Computed values

Q: What does OFR2 give for orthorhombic PdPtNi4B2 (Amm2) (biaxial ε_∥ = +0.8%, (001) plane)?
A: The calculated E_g is 0.00 eV.

Task: estimate the r²SCAN result for monoclinic Pt7In3 (C2/m) (pressure: 10 GPa).
Answer: calculated E_g 0.00 eV

Q: What does HSE06 give for cubic MgTi3C (Pm-3m) (constrained to the MgZr3C lattice)?
A: The calculated E_g is 0.00 eV.

Q: What does HSE06 give for tetragonal Y5NiSe4 (I4/m) ((001) plane strained biaxially by +2.4%, remaining dimensions unchanged)?
A: The calculated E_g is 0.00 eV.

In the lab, U2Pd2Sn (P4/mbm) shows a band gap of 0 eV (a metal, no gap).
Task: estimate the HSE12 result for tetragonal U2Pd2Sn (P4/mbm).
Answer: calculated E_g 0.00 eV

Q: What does PBEsol give for rhombohedral CoAgCu3 (R3m) (biaxial ε_∥ = -2%, (0001) plane)?
A: The calculated E_g is 0.00 eV.

Experimentally, unstrained CdTe (F-43m) has a band gap of 1.56 eV (0 K).
Q: What does HSE06 give for rock-salt CdTe (-0.8% [001] uniaxial strain)?
A: The calculated E_g is 0.00 eV.

Q: What does HSE06+D3(BJ) give for monoclinic VPtS2Se2 (Pm)?
A: The calculated E_g is 0.00 eV.

Q: What does HSE06 give for tetragonal MgC2 (P42/mnm) (biaxial ε_∥ = -1.5%, (100) plane)?
A: The calculated E_g is 3.74 eV.

When Ba2MgMoO6 (Fm-3m) is measured, the band gap is 2.7 eV (powder, diffuse reflectance).
Task: estimate the PBE0 result for Ba2MgMoO6 (Fm-3m).
Answer: calculated E_g 4.23 eV

Q: What does r²SCAN give for a 2D slab of ScGeBiTe4 (ε_biax = +1.5% in plane)?
A: The calculated E_g is 0.98 eV.

Q: What does HISS give for triclinic C6H12N2O8 (P-1) (pressure: 6 GPa)?
A: The calculated E_g is 6.01 eV.

Task: estimate the r²SCAN result for monoclinic Zr4NiPt3Ge4 (Pm) (+3% axial strain along [010] at fixed cross-section).
Answer: calculated E_g 0.00 eV

In experiments on BaAl2O4 (P63), the optical gap is 6.5 eV (roughly, at 10 K, by ultraviolet excitation spectroscopy, on a powder).
Task: estimate the optPBE-vdW result for BaAl2O4 (P6322) (-1.2% biaxial strain in the (0001) plane).
Answer: calculated E_g 4.03 eV

In the lab, unstrained YVO4 (I41/amd) shows an optical gap of 4.0 eV (approximate absorption edge).
Q: What does HSE06 give for scheelite-type YVO4 (I41/a) (-4.5% uniaxial strain along [001])?
A: The calculated E_g is 4.44 eV.

Q: What does HSE06 give for rhombohedral MgLa2ZrO6 (R-3) (biaxial ε_∥ = +1%, (0001) plane)?
A: The calculated E_g is 5.97 eV.